DFT results

With DFT-r2SCAN, we obtain for Cd2CsAs2 (I4/mmm, no. 139) a current spin polarization P (majority minus minority) of 0.0 %, a smallest principal plasma frequency of 1.80 eV, a maximum directional plasma frequency ωp,max of 3.08 eV, a ρλ product of 27.7 10⁻¹⁶ Ω m², a best-axis ρλ product of 21.7 10⁻¹⁶ Ω m² and a highest ρλ among the transport axes of 61.1 10⁻¹⁶ Ω m².

Calculations on B2 ZrRu (Pm-3m) with anisotropic Eliashberg theory in r²SCAN yield a Tc (anisotropic Eliashberg, r2SCAN) of 0.0 K.

Calculations on Al2ZrSi (I4/mmm, no. 139) with DFT-r2SCAN yield a net magnetic moment μ of 0.00 Bohr magnetons per atom.

With DFT-r2SCAN, we obtain for TiH (P63/mmc, no. 194) (remark: the magnetic order is undecided) a site magnetic moment (max.) of 0.29 μB, a spontaneous magnetization of 0.32 T, an abs((N_↑ − N_↓)/(N_↑ + N_↓)) at EF of 10 % and an energy of the lowest non-ferromagnetic order relative to the ferromagnetic state of 2 meV per magnetic atom.

Calculations on Au4Ca5Te3 (P-3m1, no. 164) with r²SCAN+rVV10 yield a net magnetic moment μ of 0.00 Bohr magnetons per atom.

With r²SCAN+rVV10, we obtain for NbHTe2 (R3m, no. 160) an electron DOS mass of 1.65 m₀, an effective electron mass mn* in the direction of lowest mass of 0.50 m₀, a heaviest principal electron mass of 0.50 m₀, an energy of the next band above the CBM at the same k-point, relative to the CBM of 1.12 eV, a density of states effective mass of holes mdh of 1.92 m₀ and a minimum eigenvalue of the hole effective-mass tensor of 0.46 m₀.

Calculations on RuLi4H5 (I4/m, no. 87) with DFT-r2SCAN yield an intrinsic resistivity at 300 K of 15.4 μΩ-cm.

With Boltzmann equation in PET-MAD, on a structure that the potential relaxed and DFT didn't, we obtain for Ta2O5 (C2/m, no. 12) (temperature: 300) a wave-like tunneling fraction of κL at 300 K from the Boltzmann transport equation with a machine learning potential of 6 %, a four-phonon scattering rate normalized to the total rate for heat-carrying phonons at 300 K (BTE with MLP force constants) of 11 % and a MLIP-BTE mean free path Λ50 at 50% thermal conductivity accumulation at 300 K of 16.5 nm.

With DFT-HSE06, we obtain for BeNaH3 (Immm, no. 71) a computed smallest direct gap of 4.84 eV, a ρ_calc of 1.06 g/cm3 and an E_hull (compound itself excluded from the hull) of 38 meV/atom.

With DFT-HSE06, we obtain for beta-Ga2Se3 a computed smallest direct gap of 2.12 eV. When it is measured, the band gap is 2.28 eV (optical absorption edge).

Calculations on Tl5Ca2Sb (P4/mmm, no. 123) with DFT-r2SCAN yield a formation energy from the elements of -0.35 eV per atom.

Calculations on TiBH (P63/mmc, no. 194) with DFT-r2SCAN yield an average volume per atom of 7.8 Å^3/atom.

Calculations on WLiRbO4 (Pc, no. 7) with DFT-r2SCAN yield a net magnetic moment μ of 0.00 Bohr magnetons per atom.

Calculations on Tl3SbS3 (R3m, no. 160) with r²SCAN+rVV10 yield a ρ_calc of 7.06 g/cm3, an E_hull (compound itself excluded from the hull) of 55 meV/atom and an E_coh of 3.10 eV per atom.

Calculations on SrTe2 (I4/mcm) (temperature: 300) with Boltzmann equation in PET-MAD (on a structure that the potential relaxed and DFT didn't) yield an average κL at 300 K (MLIP, BTE) of 2.00 W/m-K, a largest principal value of the lattice thermal conductivity tensor at 300 K (machine learning interatomic potential, phonon BTE) of 2.20 W/m-K, a lattice contribution to the thermal conductivity at 300 K, minimized over direction (Boltzmann equation, ML interatomic potential) of 1.80 W/m-K, a ratio of maximum to minimum directional lattice thermal conductivity at 300 K from the Boltzmann transport equation with a machine learning interatomic potential of 1.19, an average lattice thermal conductivity without isotope scattering at 300 K from the Boltzmann transport equation with a machine-learned interatomic potential of 2.10 W/m-K and an average fractional linewidth Γ/ω at T = 300 K from the phonon BTE with an ML potential of 2.1 %.

With DFT-r2SCAN, we obtain for Si5O25P6 (R-3, no. 148) a ρ_calc of 2.79 g/cm3, an E_hull (compound itself excluded from the hull) of -10 meV/atom and an E_coh of 5.79 eV per atom.

Calculations on BeLi2H4 (Pc, no. 7) with DFT-r2SCAN yield an average volume per atom of 9.1 Å^3/atom. Measurements on BeLi2H4 (P21/c) find a volume of 8.76 Å³/atom (293 K, diffraction).

Calculations on demicheleite-(I) (BiSI) with DFT-HSE06 yield a computed smallest direct gap of 2.54 eV. Measurements on it find a smallest direct gap of 1.63 eV (room-temperature photoluminescence peak).

With DFT-r2SCAN, we obtain for Tl12PdAc4 (Im-3m, no. 229) a net magnetic moment μ of 0.00 Bohr magnetons per atom.

With anisotropic Eliashberg theory in PBEsol, we obtain for PtBaRa (R3m, no. 160) a critical temperature within the anisotropic Migdal–Eliashberg formalism of 0.0 K.

Calculations on Na2ZnN12 (I-42m, no. 121) with DFT-HSE06 yield a computed VBM–CBM gap of 5.20 eV.

Calculations on Nb2Hg3O2F8 (Cm, no. 8) with an independent-particle absorption spectrum (r²SCAN+rVV10, shifted to HSE06's gap) yield a double refraction for 589 nm light of 3.447, a refractive index at a wavelength of 589 nm of 3.41 and a computed optical absorption edge minus bandgap of 0.14 eV.

With r²SCAN+rVV10, we obtain for 1T-Lu2CCl2 a maximum eigenvalue of the hole effective-mass tensor of 44.75 m₀, a splitting between the top two valence bands at the VBM of 0.00 eV, a smallest splitting between the lowest and next conduction bands near the conduction band minimum of 3.58 eV, a minimum VB1–VB2 splitting over states near the VBM of 0.00 eV, an abs(Ec↑ − Ec↓) of 0.00 eV and an absolute VBM offset between spin channels of 0.00 eV.

Calculations on Cd5Mg4Ca2 (Ibam, no. 72) with DFT-r2SCAN yield a formation energy from the elements of -0.19 eV per atom.

Calculations on Mo3Zn2O8 (P63mc, no. 186) with r²SCAN with independent particles and HSE06's gap yield an ion-clamped dielectric constant within the independent-particle approximation (IPA) of 6.70, a constringence of 9.4, a polarization anisotropy of the absorption onset of 0.09 eV, a maximum theoretical power conversion efficiency (PCE) of a solar absorber layer 500 nm thick of 5.5 % and an absorption coefficient at 589 nm of 0.00 per μm.

With r²SCAN+rVV10, we obtain for Cs3Bi2Cl9 (P-3m1) a net magnetic moment μ of 0.00 Bohr magnetons per atom.

Calculations on SnNa3S3 (C2/m, no. 12) with r²SCAN+rVV10 yield a ρ_calc of 2.64 g/cm3, an E_hull (compound itself excluded from the hull) of 101 meV/atom and an E_coh of 3.31 eV per atom.

Calculations on AlNaO2 (I-42d, no. 122) with DFT-r2SCAN yield a ρ_calc of 2.79 g/cm3. In experiments on AlNaO2 (β, Pna21), the density is 2.693 g/cm³.

With r²SCAN+rVV10, we obtain for NaY4C2H (R-3m, no. 166) an average volume per atom of 21.3 Å^3/atom.

Calculations on ZrAs2 (P4/nmm, no. 129) with DFT-r2SCAN yield a formation energy from the elements of -0.93 eV per atom.

With DFT-r2SCAN, we obtain for MgCd (Pmma) a formation energy from the elements of -0.10 eV per atom. Experiment gives it a formation enthalpy of -16.7 kJ/mol for MgCd, or -0.0867 eV/atom (298 K).

With DFT-r2SCAN, we obtain for ThSe (P4/nmm, no. 129) a r2SCAN electron-phonon resistivity at 300 K in the lowest-resistivity direction of 18.75 μΩ-cm, a r2SCAN electrical resistivity anisotropy ratio (max/min) of 1.53, a ρph(77 K) from Ziman's formula with r2SCAN of 4.49 μΩ-cm, a temperature coefficient of the phonon-limited resistivity at 300 K in r2SCAN of 0.344 % per K, a Drude momentum relaxation time at T = 300 K calculated with r²SCAN of 12.3 fs and an unscreened plasma frequency ωp from the r²SCAN functional of 4.33 eV.